Task: estimate the r2SCAN + spin-orbit coupling result for LaAsP4 in No. 11 (remark: The undoped crystal's own electrons and holes change the coefficient by 10 μV/K or more up to 10¹⁸ per cm³ at 300 K, up to 10¹⁹ at 600 K and up to 10²⁰ at 900 K, and the second set's often at heavier doping and lower temperature too. Those values, of which some even have their sign reversed, hang on the gap, and on giving electrons and holes the same relaxation time. r2SCAN usually makes a gap too narrow. HSE06 gives these bands a gap of 0.63 eV).
Answer: intrinsic carrier concentration at 300 K 1.2e+17 cm^-3, intrinsic carrier concentration at 600 K 5.2e+18 cm^-3 and intrinsic carrier concentration at 900 K 2.4e+19 cm^-3

Task: estimate the r²SCAN result for BaHfSi3O9 in No. 188.
Answer: energy above the convex hull 0.0 meV per atom, cohesive energy Ec 6.74 eV atom⁻¹, crystal density 4.54 g/cm3 and heat of formation with spin-orbit effects included -3.312 eV atom⁻¹

Task: estimate the r²SCAN result for Ba2ZnTeO6 in Fm-3m.
Answer: specific heat capacity at 300 K 0.372 J/g·K

Q: What does r²SCAN give for AlSiP in No. 156?
A: The average on-site force constant of Al is 178 N/m, the average on-site force constant of Si is 212 N/m and the average on-site force constant of P is 202 N/m.

Q: What does r²SCAN give for Na2Cr2TiS6 in C2/m?
A: The average on-site force constant of Na is 36 N/m, the average on-site force constant of Cr is 174 N/m, the average on-site force constant of Ti is 120 N/m and the average on-site force constant of S is 131 N/m.

Q: What does r²SCAN give for Ba3ZnSb2O9 in P-3m1 (at 300 K)?
A: The median mean free path (MFP) of heat-conducting phonons is 25 nm, the median group velocity of heat-carrying phonons is 3.0 km/s and the median τ of heat-carrying phonons is 7.6 ps.

Q: What does r²SCAN give for BaPdPtO6 in P312?
A: The average phonon frequency ⟨ω⟩ is 350 cm⁻¹, the Debye temp. (from avg. phonon frequency) is 672 K, the largest phonon band gap is 128 cm⁻¹, the vibrational zero-point energy is 65.1 meV per atom and the mass-specific isochoric heat capacity at 298 K is 0.321 J/g·K.

Q: What does r²SCAN give for FeAsSe in No. 14 (at 300 K)?
A: The single-grain lattice thermal conductivity κl (a axis, 100 nm grain) is 14 W/(m·K), the single-grain lattice thermal conductivity κl (b axis, 100 nm grain) is 14 W/(m·K) and the c-axis lattice thermal conductivity of a single 100 nm grain is 14 W/(m·K).

Task: estimate the r²SCAN result for AgInSnS4 in Imma.
Answer: square root of the a-axis mean-square displacement of Ag at 298 K 0.123 Å, u_rms(Ag) along b at 298 K 0.150 Å, root mean square atomic displacement (Ag, ∥ c, 298 K) 0.134 Å, square root of the a-axis mean-square displacement of In at 298 K 0.112 Å, u_rms(In) along b at 298 K 0.102 Å and root mean square atomic displacement (In, ∥ c, 298 K) 0.111 Å

Q: What does r2SCAN+U give for O'3-NaNiO2 in C2/m?
A: The energy above the convex hull is 0.0 meV per atom and the crystal density is 4.80 g/cm3.
In experiments on it, the density is 4.72 g/cm³ (monoclinic low-temperature form).

Q: What does r²SCAN give for Cs2IrTe3O12 in C2/m?
A: The square root of the a-axis mean-square displacement of Te at 298 K is 0.056 Å, the u_rms(Te) along b at 298 K is 0.053 Å, the root mean square atomic displacement (Te, ∥ c, 298 K) is 0.055 Å, the square root of the a-axis mean-square displacement of O at 298 K is 0.093 Å, the u_rms(O) along b at 298 K is 0.092 Å and the root mean square atomic displacement (O, ∥ c, 298 K) is 0.093 Å.

Task: estimate the r²SCAN result for Mg4RhPtSi2 in No. 187.
Answer: resistivity ρa at T = 300 K 5.4 micro-ohm cm and resistivity parallel to c at 300 K 220 micro-ohm cm

Q: What does r²SCAN give for ε-indium sulphide (remark: without LO-TO splitting)?
A: The highest-frequency Γ mode without LO–TO splitting is 341 cm⁻¹.
In experiments on In2S3 (tetragonal defect spinel, I41/amd), the highest zone-centre phonon is 367 cm⁻¹ (Raman scattering).

Task: estimate the r2SCAN+U result for La2NiCoO6 in No. 148.
Answer: La-projected mean phonon frequency 128 cm⁻¹, Ni-projected mean phonon frequency 255 cm⁻¹, Co-projected mean phonon frequency 336 cm⁻¹ and O-projected mean phonon frequency 381 cm⁻¹

Q: What does r2SCAN+rVV10 give for Rb2MnP2S6 in No. 14?
A: The energy above the convex hull is 0.0 meV per atom, the cohesive energy Ec is 3.73 eV atom⁻¹ and the crystal density is 2.87 g/cm3.

Task: estimate the r2SCAN+U result for CaMgCoF6 in No. 163 (at 300 K).
Answer: phonon thermal conductivity (κph) 6.1 W/(m·K), isotopically pure κph 6.1 W/(m·K), phonon thermal conductivity for a grain size of 100 nm 4.5 W/(m·K), lattice thermal diffusivity αL 2.2 mm²/s, CV per unit volume 2.74 MJ/(m³ K) and anharmonic phonon linewidth as a percentage of phonon frequency (weighted by heat capacity) 1.9

Q: What does r2SCAN+rVV10 give for Y2CBr2 in No. 166 (at 300 K)?
A: The a-axis phonon thermal conductivity κph is 9.7 W/(m·K), the κph ∥ b is 9.7 W/(m·K) and the lattice thermal conductivity along the c axis is 1.3 W/(m·K).

Q: What does r²SCAN give for alpha-Zn2V2O7 in C2/c?
A: The Zn RMS displacement per axis at 0 K is 0.044 Å, the V RMS displacement per axis at 0 K is 0.041 Å and the O RMS displacement per axis at 0 K is 0.065 Å.

Q: What does r2SCAN+rVV10 give for Ba3NbP3O in No. 62 (at 600 K)?
A: The a-axis phonon thermal conductivity κph is 1.5 W/(m·K), the κph ∥ b is 1.4 W/(m·K) and the lattice thermal conductivity along the c axis is 0.92 W/(m·K).

Task: estimate the r²SCAN result for YBiO4 in P2/c (at 300 K).
Answer: phonon frequency below which 50% of the heat is carried for a grain size of 100 nm 84 cm⁻¹ and phonon frequency below which 90% of the heat is carried for a grain size of 100 nm 354 cm⁻¹

Q: What does r2SCAN+U+rVV10 and HSE06 give for Rb3Mo2Br9 in No. 194?
A: The ν of the strongest IR band is 248 cm⁻¹, the IR intensity of the most intense mode is 346 km/mol, the summed IR intensity ΣI_IR is 839 km/mol and the highest polar longitudinal optical phonon frequency is 260 cm⁻¹.

Q: What does r2SCAN + spin-orbit coupling give for Cu2ZnSnSe3S in P1 (remark: The undoped crystal's own electrons and holes change the coefficient by 10 μV/K or more up to 10¹⁸ per cm³ at 300 K, up to 10¹⁹ at 600 K and up to 10²⁰ at 900 K, and the second set's often at heavier doping and lower temperature too. Those values, of which some even have their sign reversed, hang on the gap, and on giving electrons and holes the same relaxation time. r2SCAN usually makes a gap too narrow. HSE06 gives these bands a gap of 0.86 eV)?
A: The intrinsic carrier concentration at 300 K is 9.8e+16 cm^-3, the intrinsic carrier concentration at 600 K is 2e+18 cm^-3 and the intrinsic carrier concentration at 900 K is 9.7e+18 cm^-3.

Q: What does r²SCAN give for BaCu2SiS4 in No. 23?
A: The energy above the convex hull is 39 meV per atom, the cohesive energy Ec is 4.35 eV atom⁻¹ and the crystal density is 3.91 g/cm3.

Q: What does r²SCAN give for digallium triselenide (Ga2Se3) in No. 109?
A: The powder SHG coefficient is 4.50 pm/V, the maximum second-order NLO coefficient d for co-polarized fundamental and SH waves is 9.97 pm/V and the Miller coefficient is 0.046 pm/V.

Task: estimate the r²SCAN result for Co2Pd2AsP in No. 99.
Answer: dimensionless electron–phonon coupling (EPC) strength λ 0.16, partial λ of the lowest three phonon branches relative to λ_tot 34 %, Tc 0.00 K, anisotropic superconducting transition temperature 0.00 K, electronic heat capacity coefficient renormalised by electron-phonon coupling 3.4 mJ/(K² mol of formula units) and density of states at the Fermi level for both spins 0.21 per eV per atom

Q: What does r2SCAN + spin-orbit coupling give for conduction-band electrons in CaLa2PtO6 in No. 14?
A: The Seebeck coefficient at 900 K and a carrier concentration of 1e+18 cm⁻³ is -831 μV/K, the Seebeck coefficient at 900 K and a carrier concentration of 1e+19 cm⁻³ is -632 μV/K, the Seebeck coefficient at 900 K and a carrier concentration of 1e+20 cm⁻³ is -434 μV/K and the Seebeck coefficient at 900 K and a carrier concentration of 1e+21 cm⁻³ is -236 μV/K.

Q: What does HSE06 + spin-orbit coupling give for electrons in HgGa4As4Se in R3m?
A: The maximum power factor per unit relaxation time (PF/τ) for Seebeck magnitudes ≥ 100 μV/K at 600 K is 2.5 ×10¹⁰ W/(m K² s).

Q: What does HSE06 + spin-orbit coupling give for Ag2GeTe2S in Cmc21?
A: The S (undoped, τ ∝ 1/DOS, 600 K) is -505 μV/K and the S (undoped, τ ∝ 1/DOS, 900 K) is -341 μV/K.

Task: estimate the HSE06 + spin-orbit coupling result for conduction-band electrons in magnesium dimolybdate (MgMo2O7) in No. 4 (remark: The electrons are so heavy that they may hop rather than move in bands, which the calculation assumes).
Answer: Seebeck coefficient at 900 K and a carrier concentration of 1e+18 cm⁻³ -816 μV/K, Seebeck coefficient at 900 K and a carrier concentration of 1e+19 cm⁻³ -618 μV/K, Seebeck coefficient at 900 K and a carrier concentration of 1e+20 cm⁻³ -420 μV/K and Seebeck coefficient at 900 K and a carrier concentration of 1e+21 cm⁻³ -222 μV/K

Task: estimate the r2SCAN + spin-orbit coupling result for Sr2Ca3Sb4 in No. 14 (remark: The undoped crystal's own electrons and holes change the coefficient by 10 μV/K or more up to 10¹⁸ per cm³ at 300 K, up to 10²⁰ at 600 K and up to 10²⁰ at 900 K, and the second set's often at heavier doping and lower temperature too. Those values, of which some even have their sign reversed, hang on the gap, and on giving electrons and holes the same relaxation time. r2SCAN usually makes a gap too narrow. HSE06 gives these bands a gap of 0.52 eV).
Answer: thermopower S (undoped, T = 300 K) -76 μV/K, thermopower S (undoped, T = 600 K) -88 μV/K and thermopower S (undoped, T = 900 K) -93 μV/K

Q: What does r²SCAN give for NaNiH3 in No. 221 (at 600 K)?
A: The phonon thermal conductivity (κph) is 11 W/(m·K), the isotopically pure κph is 11 W/(m·K), the phonon thermal conductivity for a grain size of 100 nm is 9.1 W/(m·K), the lattice thermal diffusivity αL is 2.6 mm²/s, the CV per unit volume is 4.05 MJ/(m³ K) and the anharmonic phonon linewidth as a percentage of phonon frequency (weighted by heat capacity) is 5.2.

Q: What does r²SCAN give for dirubidium chromate (Rb2CrO4) in No. 62?
A: The energy above the convex hull is 0.0 meV per atom, the cohesive energy Ec is 4.48 eV atom⁻¹ and the crystal density is 3.68 g/cm3.
As measured, it has a density of 3.518 g/cm³ (298 K).